[PBE0] InN, under biaxial strain of +2.25% in the (0001) plane, other dimensions fixed (remark: doubtful: the step to a band edge, which was taken from another method's bands, may not hold here): calculated bandgap energy = 0.98 eV [observed: unstrained InN (wurtzite, P63mc): band gap 0.7 eV (298 K, approximate)]
[HSE06 hybrid DFT] TiPbO3 (space group Amm2, no. 38): calculated bandgap energy = 3.10 eV
[r2SCANh] Zn3MgS2Te2 (space group R3m, no. 160): calculated bandgap energy = 1.51 eV
[DFT (PBEsol)] NiIr4Ru (space group Amm2, no. 38), in the RuCo4Ni lattice: calculated bandgap energy = 0.00 eV
[PBEsol+DMFT] Fe3Mo (space group Pmmn, no. 59): calculated bandgap energy = 0.00 eV
[HSE06+D3] Ga2TeSe (space group P-3m1), at 8 GPa: calculated bandgap energy = 0.74 eV [observed: GaTe0.5Se0.5 (alloy, monoclinic, C2/m): band gap 1.8 eV (nanostructure, photoluminescence)]
[MS2] CuAu-ordered InCuS2 (space group P-4m2, no. 115), ε = +1% along [110], all other strain components zero (remark: doubtful: the gap is so narrow that the bands may be crossed or inverted): calculated bandgap energy = 0.12 eV [observed: unstrained InCuS2 (I-42d): band gap 1.5 eV (optical absorption and thermoreflectance)]
[HSE06 hybrid DFT] Pb2SnHg2Se5 (space group R3m): calculated bandgap energy = 0.00 eV
[r2SCAN meta-GGA] K2Sb2SSe3 (space group P1, no. 1), at a pressure of 4 GPa: calculated bandgap energy = 1.10 eV
[SOGGA11] Pb5In7 (space group Pmm2, no. 25), +2.25% (001) biaxial strain: calculated bandgap energy = 0.00 eV
[GW (G0W0 from r2SCAN)] Zr2Cu4Te5S (space group Cm, no. 8), under biaxial strain of +4.5% in the (001) plane, other dimensions fixed: calculated bandgap energy = 0.81 eV
[r2SCAN meta-GGA] Ta2NbW8 (space group C2/m), at 6 GPa: calculated bandgap energy = 0.00 eV